Calculated properties

SevenNet-0 (machine-learned potential) predicts that InGa5PAs5 in P1 has a shear modulus (Hill average) of 25.52 GPa, a Young's modulus (Hill average) of 66.80 GPa, a highest zone-centre vibration of the computed cell of 313.3 cm⁻¹, an energy of mixing from Ga6PAs5 and In6PAs5 in the Cm structure of 10.41 meV/atom, a Poisson's ratio (Hill average) of 0.309 and a Vickers hardness (empirical estimate) of 3.853 GPa.

rVV10 gives a sheet of NbCrS5 in P21/m (1 layer) a calculated band gap of 0.00 eV.

rMS-RPBEl predicts that SnPbGe6Se6Te2 in Pm (remark: doubtful: it includes the strain energy of another functional's geometry) has an energy of mixing from SnGe3Se3Te and PbGe3Se3Te in the R3m structure of 0.103 meV/atom.

HISS predicts that a (112̄0)-cut slab of MgTi₃O₆ (thickness t ≈ 8 Å (ordered-cell indices), Se substitution at the outermost O sites) has a calculated smallest direct gap of 1.149 eV.

hybrid DFT (HSE06) predicts that Li₃SbO₄ (110) in P2/c (7.6 Å thin film) has a calculated smallest direct gap of 3.196 eV.

DFT (PBEsol) gives an Al dopant on a Fe site (AlFe) (16-fold site) in HfFe₅ in F4̄3m (1/20 substitution) a density of states within about 0.4 eV of the Fermi level of 0.896 states/eV per atom, a spin polarisation near the Fermi level of -21.50 %, a net spin moment of the cell of 35.62 μB and a largest spin moment on one atom of 2.794 μB.

DFT (r2SCAN) gives an Ir dopant on a Fe site (IrFe) in L12 Fe₃Ge (1/24 substitution) a lattice constant a of 3.679 Å, a mean distance from the doped site to its 12 nearest neighbours of 2.634 Å and a change in volume per atom of 1.036 %.

DFT (r2SCAN) predicts that HgZn₃STe₃ in Amm2 has a calculated widest gap near the Fermi level of 0.502 eV and a calculated gap between filled and empty levels of 0.502 eV.

hybrid DFT (HSE06) gives Ni₃AgCu₄ in Pmm2 (remark: doubtful) an energy of formation of 0.04 eV/atom.

hybrid DFT (HSE06) predicts that Hg substituting for Zn in RbZn2BO3Br2 in R32 (1 in 8) has a calculated widest gap near the Fermi level of 4.621 eV and a calculated gap between filled and empty levels of 4.621 eV. In the lab, undoped RbZn2BO3Br2 (R32) shows an optical gap of 5.79 eV (UV absorption edge).

DFT (PBEsol) predicts that neutral antisite Bi on the Te sublattice (BiTe) (3-fold site) in a sheet of Bi₂Sb₂Se₃Te₃ (20 atoms/cell) (remark: doubtful) has a work function of 4.94 eV.

hybrid DFT (HSE06) predicts that the (101) surface of Sc2O in I41/amd (11.9 Å film) has a density of states within about 0.2 eV of the Fermi level of 0.505 states/eV per atom.

HSE12 gives MnNi₂Al₃ (110) in P4/mmm (7.9 Å thin film) a calculated band gap of 0.00 eV.

RS-DDH gives La₂YGa₃N₆ in C2 a calculated band gap of 3.73 eV.

mBEEF gives YSc₂Cu (110) in Cmcm (12.7 Å thin film) (remark: doubtful: it includes the strain energy of another functional's geometry) a surface energy of 1.34 J/m2.

hybrid DFT (HSE06) predicts that AlGaIn₆N₆As₂ in Cm has a calculated band gap of 0.00 eV.